{"formula": "half-Heusler CuMgSb", "xc": "r²SCAN+rVV10", "total magnetic moment per atom [Bohr magnetons per atom]": 0.00}
{"formula": "Ca2ZnN2 (calcium zinc nitride)", "sg": "No. 139", "xc": "r2SCAN", "total magnetic moment per atom [Bohr magnetons per atom]": 0.00}
{"formula": "HgCd2Se2S", "sg": "Cmc21", "xc": "r²SCAN+rVV10", "total magnetic moment per atom [Bohr magnetons per atom]": 0.00}
{"formula": "awaruite (Ni3Fe)", "xc": "r2SCAN", "total magnetic moment per atom [Bohr magnetons per atom]": 1.33, "experiment": "saturation moment per atom 1.183 μB (magnetic induction)"}
{"formula": "MoBr2Cl2", "sg": "No. 71", "xc": "r²SCAN+D4", "total magnetic moment per atom [Bohr magnetons per atom]": 0.20}
{"formula": "RbAlBr6", "sg": "P1", "xc": "r²SCAN+rVV10", "total magnetic moment per atom [Bohr magnetons per atom]": 0.00}
{"formula": "merwinite (MgCa3Si2O8)", "xc": "r2SCAN", "total magnetic moment per atom [Bohr magnetons per atom]": 0.00}
{"formula": "Mn13Fe3", "sg": "Amm2", "xc": "r2SCAN", "total magnetic moment per atom [Bohr magnetons per atom]": 0.36}
{"formula": "TiCo7", "sg": "Fm-3m", "xc": "r2SCAN", "total magnetic moment per atom [Bohr magnetons per atom]": 1.32}
{"formula": "La5SbTe5", "sg": "No. 12", "xc": "r²SCAN+rVV10", "total magnetic moment per atom [Bohr magnetons per atom]": 0.00}
{"formula": "GdNi4Si", "sg": "Cmmm", "xc": "r2SCAN", "remark": "the magnetic order is undecided", "total magnetic moment per atom [Bohr magnetons per atom]": 1.18, "experiment": "saturation moment per atom 1.2 μB (powder, 5 K, magnetisation in 50 kOe)"}
{"formula": "half-Heusler BiNiSc", "xc": "r²SCAN+rVV10", "total magnetic moment per atom [Bohr magnetons per atom]": 0.00}
{"formula": "Co8N (cobalt nitride)", "sg": "No. 225", "xc": "r2SCAN", "total magnetic moment per atom [Bohr magnetons per atom]": 1.49}
{"formula": "SOF9P", "sg": "No. 62", "xc": "r²SCAN+rVV10", "total magnetic moment per atom [Bohr magnetons per atom]": 0.00}
{"formula": "YMn6Sn6", "sg": "P6/mmm", "xc": "r2SCAN", "remark": "the magnetic order is undecided", "total magnetic moment per atom [Bohr magnetons per atom]": 1.60}
{"formula": "alpha-GaAgO2", "xc": "r2SCAN", "total magnetic moment per atom [Bohr magnetons per atom]": 0.00}
{"formula": "Cs2B6H6", "sg": "No. 225", "xc": "r2SCAN", "total magnetic moment per atom [Bohr magnetons per atom]": 0.00}
{"formula": "Pt12Si5 (platinum silicide)", "sg": "No. 87", "xc": "r2SCAN", "total magnetic moment per atom [Bohr magnetons per atom]": 0.00}
{"formula": "Nd5Ru2O12 (neodymium ruthenium oxide)", "sg": "No. 12", "xc": "r2SCAN", "remark": "4f moments left out", "total magnetic moment per atom [Bohr magnetons per atom]": 0.00}
{"formula": "Ca6ZrO8 (calcium zirconium oxide)", "sg": "No. 225", "xc": "r2SCAN", "total magnetic moment per atom [Bohr magnetons per atom]": 0.00}
{"formula": "ordered Sr0.5Ca0.5O2", "sg": "No. 5", "xc": "r2SCAN", "total magnetic moment per atom [Bohr magnetons per atom]": 0.00}
{"formula": "Y-Ni compound Y2Ni7", "sg": "No. 166", "xc": "r2SCAN", "remark": "the magnetic order is undecided", "total magnetic moment per atom [Bohr magnetons per atom]": 0.19, "experiment": "saturation moment per atom 0.06244 μB (3-layer polytype, polycrystal, 5 K, magnetisation to 9 T)"}
{"formula": "Mn3Ge5 (manganese germanide)", "sg": "No. 118", "xc": "r2SCAN", "total magnetic moment per atom [Bohr magnetons per atom]": 0.01}
{"formula": "Y-Ni-Cu compound Y3Ni2Cu9", "sg": "No. 71", "xc": "r2SCAN", "total magnetic moment per atom [Bohr magnetons per atom]": 0.00}
{"formula": "Ba3Zr2S7 (barium zirconium sulfide)", "sg": "No. 139", "xc": "r2SCAN", "total magnetic moment per atom [Bohr magnetons per atom]": 0.00}
{"formula": "Cr2B3 (chromium boride)", "sg": "No. 63", "xc": "r2SCAN", "total magnetic moment per atom [Bohr magnetons per atom]": 0.00}
{"formula": "DyScSb (dysprosium scandium antimonide)", "sg": "No. 129", "xc": "r2SCAN", "remark": "4f moments left out; the magnetic order is undecided", "total magnetic moment per atom [Bohr magnetons per atom]": 0.11}
{"formula": "Ba-Co-Al compound BaCo2Al9", "sg": "No. 191", "xc": "r2SCAN", "total magnetic moment per atom [Bohr magnetons per atom]": 0.00}
{"formula": "Sr5Ta4O15 (strontium tantalum oxide)", "sg": "No. 164", "xc": "HSE06", "total magnetic moment per atom [Bohr magnetons per atom]": 0.00}
{"formula": "Sc2CuS (scandium copper sulfide)", "sg": "No. 166", "xc": "r2SCAN", "total magnetic moment per atom [Bohr magnetons per atom]": 0.00}
{"formula": "NaCaIrH6 (sodium calcium iridium hydride)", "sg": "No. 216", "xc": "r2SCAN", "total magnetic moment per atom [Bohr magnetons per atom]": 0.00}
{"formula": "Ag4(SO4)Te", "sg": "P213", "xc": "r2SCAN", "total magnetic moment per atom [Bohr magnetons per atom]": 0.00}